Calculated properties

formula & space group & functional & remark & result & measured \\
\hline
ZrGeO$_{4}$ (zirconium germanate) & Cmmm, no. 65 & rigid-ion Morse (force field) & - & shear modulus (Hill average) 135.3 GPa; Young's modulus (Hill average) 348.6 GPa; Poisson's ratio (Hill average) 0.288; longitudinal speed of sound in a polycrystal 8.933 km/s; transverse speed of sound in a polycrystal 4.871 km/s; elastic Debye temperature 726.0 K & - \\
W$_{2}$SeO$_{9}$ & Cmmm, no. 65 & MACE-MPA-0 (machine-learned potential) & - & shear modulus (Hill average) 93.16 GPa; Young's modulus (Hill average) 228.3 GPa & - \\
Ba$_{2}$HfZrO$_{6}$ & P4/mmm, no. 123 & PBEsol & - & shear modulus (Hill average) 104.1 GPa; Young's modulus (Hill average) 258.8 GPa; elastic constant C11 335.4 GPa; elastic constant C12 84.52 GPa; elastic constant C13 84.43 GPa & - \\
HfGeO$_{4}$ (hafnium germanate) & P4/nbm, no. 125 & SevenNet-0 (machine-learned potential) & - & shear modulus (Hill average) 70.08 GPa; Young's modulus (Hill average) 191.4 GPa; Poisson's ratio (Hill average) 0.365; longitudinal speed of sound in a polycrystal 6.282 km/s; transverse speed of sound in a polycrystal 2.893 km/s; elastic Debye temperature 444.4 K & - \\
Sn$_{3}$N$_{4}$ (tin(IV) nitride) & P31c, no. 159 & SevenNet-l3i5 (machine-learned potential) & - & shear modulus (Hill average) 41.99 GPa; Young's modulus (Hill average) 111.4 GPa; elastic constant C11 166.0 GPa; elastic constant C12 81.21 GPa; elastic constant C13 73.86 GPa; elastic constant C33 170.2 GPa & Sn3N4 (γ, spinel, Fd-3m): shear modulus 64 GPa (nanoindentation) \\
W$_{3}$PtSi$_{5}$ & Imm2, no. 44 & SevenNet-0 (machine-learned potential) & - & shear modulus (Hill average) 39.65 GPa; Young's modulus (Hill average) 111.5 GPa & - \\
NaAgCl2 & P3m1 & PET-OMAD-S (machine-learned potential) & - & shear modulus (Hill average) 12.11 GPa; Young's modulus (Hill average) 32.50 GPa; elastic constant C11 49.82 GPa; elastic constant C12 25.52 GPa; elastic constant C13 28.12 GPa; elastic constant C33 44.79 GPa & - \\
CsBiO$_{2}$ & R$\bar{3}$m, no. 166 & MACE-MPA-0 (machine-learned potential) & - & shear modulus (Hill average) 30.96 GPa; Young's modulus (Hill average) 79.20 GPa; elastic constant C11 118.1 GPa; elastic constant C12 41.53 GPa; elastic constant C13 31.61 GPa; elastic constant C33 96.93 GPa & - \\
In$_{3}$GaAl$_{2}$N$_{6}$ & Cm, no. 8 & PET-OMat-S (machine-learned potential) & - & shear modulus (Hill average) 78.43 GPa; Young's modulus (Hill average) 199.1 GPa & - \\
Mg$_{2}$Zn$_{3}$S$_{4}$Se & R3m, no. 160 & PET-MAD-S 1.6+D3(BJ) (machine-learned potential) & - & shear modulus (Hill average) 26.06 GPa; Young's modulus (Hill average) 69.17 GPa; elastic constant C11 104.6 GPa; elastic constant C12 52.06 GPa; elastic constant C13 42.38 GPa; elastic constant C33 117.7 GPa & - \\
HfWSi$_{4}$ & C2/m, no. 12 & PET-MAD-S 1.6 (machine-learned potential) & - & shear modulus (Hill average) 108.0 GPa; Young's modulus (Hill average) 261.1 GPa & - \\
Ga$_{3}$ScO$_{6}$ & R3, no. 146 & GFN1-xTB (tight binding) & - & shear modulus (Hill average) 44.29 GPa; Young's modulus (Hill average) 119.0 GPa; elastic constant C11 224.1 GPa; elastic constant C12 104.8 GPa; elastic constant C13 69.99 GPa; elastic constant C33 209.8 GPa & - \\
B$_{4}$AlSb$_{5}$ & Imm2, no. 44 & PET-OMAD-S (machine-learned potential) & - & shear modulus (Hill average) 54.81 GPa; Young's modulus (Hill average) 135.5 GPa & - \\
WMoCSi & P3m1, no. 156 & MACE-MPA-0 (machine-learned potential) & - & shear modulus (Hill average) 85.94 GPa; Young's modulus (Hill average) 229.5 GPa; elastic constant C11 344.3 GPa; elastic constant C12 159.0 GPa; elastic constant C13 187.1 GPa; elastic constant C33 334.5 GPa & - \\
Pd$_{4}$GeSi & C2/m, no. 12 & PET-OMat-S (machine-learned potential) & doubtful & shear modulus (Hill average) 22.51 GPa; Young's modulus (Hill average) 64.13 GPa; Poisson's ratio (Hill average) 0.424; longitudinal speed of sound in a polycrystal 4.375 km/s; transverse speed of sound in a polycrystal 1.586 km/s; elastic Debye temperature 211.6 K & - \\
Ta$_{3}$VC$_{4}$ & C2/m, no. 12 & PET-OMat-S (machine-learned potential) & - & shear modulus (Hill average) 174.7 GPa; Young's modulus (Hill average) 438.1 GPa; Poisson's ratio (Hill average) 0.254; longitudinal speed of sound in a polycrystal 6.544 km/s; transverse speed of sound in a polycrystal 3.758 km/s; elastic Debye temperature 562.7 K & - \\
Ga$_{2}$PAs & P3m1, no. 156 & GFN1-xTB (tight binding) & - & shear modulus (Hill average) 34.14 GPa; Young's modulus (Hill average) 86.78 GPa; elastic constant C11 113.1 GPa; elastic constant C12 44.75 GPa; elastic constant C13 29.98 GPa; elastic constant C33 132.9 GPa & - \\
MoRuSi & P$\bar{6}$2m, no. 189 & PET-OMat-S (machine-learned potential) & - & shear modulus (Hill average) 103.1 GPa; Young's modulus (Hill average) 270.9 GPa; elastic constant C11 403.2 GPa; elastic constant C12 159.1 GPa; elastic constant C13 180.8 GPa; elastic constant C33 333.9 GPa & - \\
ZrSSe & P3m1, no. 156 & PBE+D3(BJ) & - & shear modulus (Hill average) 26.83 GPa; Young's modulus (Hill average) 65.14 GPa; elastic constant C11 123.4 GPa; elastic constant C12 25.27 GPa; elastic constant C13 9.50 GPa & - \\
Zn$_{5}$S$_{3}$SeTe & R3m, no. 160 & LDA & - & shear modulus (Hill average) 32.51 GPa; Young's modulus (Hill average) 85.08 GPa; Poisson's ratio (Hill average) 0.309; longitudinal speed of sound in a polycrystal 4.852 km/s; transverse speed of sound in a polycrystal 2.553 km/s & - \\
Cu$_{2}$CoAl & P3m1, no. 156 & PET-OMat-S (machine-learned potential) & - & shear modulus (Hill average) 56.10 GPa; Young's modulus (Hill average) 147.8 GPa; elastic constant C11 198.4 GPa; elastic constant C12 109.0 GPa; elastic constant C13 88.01 GPa; elastic constant C33 250.0 GPa & - \\
BaLiTeF & P4/nmm, no. 129 & PET-MAD-S 1.6+D3(BJ) (machine-learned potential) & - & shear modulus (Hill average) 25.63 GPa; Young's modulus (Hill average) 63.36 GPa; elastic constant C11 85.31 GPa; elastic constant C12 14.56 GPa; elastic constant C13 28.18 GPa; elastic constant C33 51.95 GPa & - \\
BaSrHfSnO$_{6}$ & P4/nmm, no. 129 & PBEsol & - & shear modulus (Hill average) 99.79 GPa; Young's modulus (Hill average) 248.6 GPa; elastic constant C11 289.2 GPa; elastic constant C12 113.1 GPa; elastic constant C13 83.77 GPa & - \\
ZnSe & P6222 & PET-OMAD-S+D3(BJ) (machine-learned potential) & - & shear modulus (Hill average) 35.58 GPa; Young's modulus (Hill average) 92.48 GPa; Poisson's ratio (Hill average) 0.300; longitudinal speed of sound in a polycrystal 4.489 km/s; transverse speed of sound in a polycrystal 2.401 km/s; elastic Debye temperature 297.0 K & ZnSe (F-43m): shear modulus 29.1 GPa, Young's modulus 75.4 GPa (polycrystal, ultrasonic pulse-echo overlap), Poisson's ratio 0.29, longitudinal speed of sound 4.27 km/s (298 K), transverse speed of sound 2.46 km/s, Debye temperature 270 K (calorimetric, T to 0 limit, from fit to heat capacity data) \\